Computed values

Compound; Symmetry; System; Method; Remark; Result; lab value
CsTl2NbTe4; I-42m, tetragonal; (100) slab, 16.4 Å thick layer; HSE06; -; calculated band gap 1.91 eV; -
Zr3TiSe8; R-3m; -; r²SCAN+D3(BJ); doubtful: the gap is so narrow that the bands may be inverted; hole mass (harmonic mean over directions) 0.244 m_e; -
Ba5Ga5Sn; P-6m2; Hg substituting for Ga (3-fold site), 1 in 20; HSE06; doubtful: it includes the strain energy of another functional's geometry; substitution energy 0.06 eV; -
ordered Cs0.5K0.5O; C2/c, monoclinic; Ba_K defect, sublattice concentration 1/8; r²SCAN+D3(BJ); doubtful; "net spin moment of the cell 0.111 μB; largest spin moment on one atom 0.002 μB"; -
CoNi3Ge2Si2; Amm2, orthorhombic; Al_Co defect, sublattice concentration 1/4; N12; -; substitution energy 2.04 eV; -
B1 MgSe; -; Bi_Mg defect, sublattice concentration 1/16; r²SCAN+D3(BJ); -; substitution energy 4.51 eV; -
BaAuAl2Ge; I4mm, tetragonal; (100) slab, 11.1 Å thick layer; HSE06; -; calculated band gap 0.00 eV; -
2H-NbSe2; -; -; r²SCAN+D3(BJ); -; "lattice constant a 3.457 Å; lattice constant c 12.92 Å"; a = 3.45, c = 12.54 Å (X-ray diffraction)
ScInS3; Cmc21, orthorhombic; ultrathin sheet, 1 ML; rVV10; -; calculated band gap 1.88 eV; -
ordered Ge0.5Si0.5O2; P-421m, tetragonal; neutral V_Si defect, pure-element reservoirs, 24-atom supercell; SevenNet-l3i5+D3(BJ) (machine-learned potential); -; formation energy 14.84 eV; -
anatase (TiO2); -; (101) slab, 14.0 Å thick layer; HSE12s; -; ionization potential 8.79 eV; ionisation energy 8.07 eV ((101) face, photoelectron spectroscopy)
Ba6Ni5O15; R32, rhombohedral; Au_Ni defect (site 2 of 3), sublattice concentration 1/5; r2SCAN; -; "lattice constant a 9.987 Å; lattice constant c 13.06 Å; mean distance from the doped site to its 6 nearest neighbours 2.016 Å; change in volume per atom 3.714 %"; -
Nb4V2Mo3; P-3m1, trigonal; (0001) slab, 16.3 Å thick layer; LDA; -; density of states within about 0.2 eV of the Fermi level 0.919 states/eV per atom; -
HfRhAs; Pnma; (001) surface, 11.3 Å film; optB86b-vdW; doubtful: it includes the strain energy of another functional's geometry; surface energy 2.30 J/m²; -
Hf4NO; P21/c, monoclinic; (110) slab, 9.3 Å thick layer; HISS; doubtful: it includes the strain energy of another functional's geometry; surface energy 2.46 J/m²; -
InAuZrTe3; Cmcm, orthorhombic; (010) slab, 22.4 Å thick layer; r2SCAN; -; "mean distance to the nearest neighbour 2.873 Å; distance between the film's outermost nuclei 21.78 Å; shortest distance between two atoms 2.709 Å"; -
Co3CuAl2; P4mm, tetragonal; neutral V_Al defect (next to 4 Al, 6 Co and 4 Cu), 24 atoms/cell; AM05; -; "density of states within about 0.4 eV of the Fermi level 0.941 states/eV per atom; spin polarisation near the Fermi level -29.41 %; largest spin moment on one atom 1.399 μB"; -
CoIn2; Fddd, orthorhombic; (010) slab, 4.7 Å thick layer; PBEsol; -; "mean distance to the nearest neighbour 2.489 Å; distance between the film's outermost nuclei 3.603 Å; shortest distance between two atoms 2.242 Å"; -
Zr4AlIn; Amm2; -; MACE-MPA-0 (machine-learned potential); -; elastic Debye temperature 330.1 K; -
Ca4MgSn3; C2/c, monoclinic; neutral N_i defect, pure-element reservoirs, 32-atom supercell; PET-OMAD-S (machine-learned potential); -; formation energy -0.11 eV; -
Ti4SbN2S; P-6m2, hexagonal; -; HSE06; -; calculated band gap 0.00 eV; -
PtSnTa2Se8; P3m1; neutral Ta vacancy (site 2 of 2), 36-atom cell; OFR2; -; density of states within about 0.4 eV of the Fermi level 0.336 states/eV per atom; -
SnGeSi2Se8; C2; neutral Sn vacancy, 48-atom cell; PBEsol; -; "net spin moment of the cell 2 μB; largest spin moment on one atom 0.302 μB"; -
Pd3Cu; Pm-3m; -; MEAM (force field); without LO-TO splitting; highest zone-center phonon frequency 210 cm⁻¹; -
ZrSn2S2Se4; -; As_Se defect (site 4 of 4) in a sheet, sublattice concentration 1/12; MS2; doubtful; work function 6.17 eV; -
KLiMnCl6; P312, trigonal; -; EV93; doubtful; hole mass (harmonic mean over directions) 5.420 m_e; -
Zr2Pt3NiSi4; P-4m2; neutral Pt vacancy (5-fold site), 40-atom cell, from the pure elements; LDA; doubtful: it includes the strain energy of another functional's geometry; formation energy 3.61 eV; -
Hf2Ni2AlSb; I-42d, tetragonal; -; HSE06; doubtful: it includes the strain energy of another functional's geometry; formation energy -0.76 eV per atom; -
chalcopyrite CuInTe2; -; Ti_Cu defect, sublattice concentration 1/8; r2SCAN; -; "lattice constant a 6.290 Å; lattice constant c 12.58 Å; mean distance from the doped site to its 4 nearest neighbours 2.751 Å; change in volume per atom 2.705 %"; -
Ga3NP2; Imm2; neutral Ga vacancy (next to 1 N), 30-atom cell, from the pure elements; PBEsol; -; formation energy 3.92 eV; -
Cu2CdSiS2Se2; C2, monoclinic; Zn_Cd defect, sublattice concentration 1/4; PBEsol+D3; doubtful: it includes the strain energy of another functional's geometry; substitution energy 0.06 eV; -
Mg2Cu3P; P63/mmc, hexagonal; -; PBEsol; -; lowest optical phonon at the zone centre (negative if imaginary) 97.34 cm⁻¹; -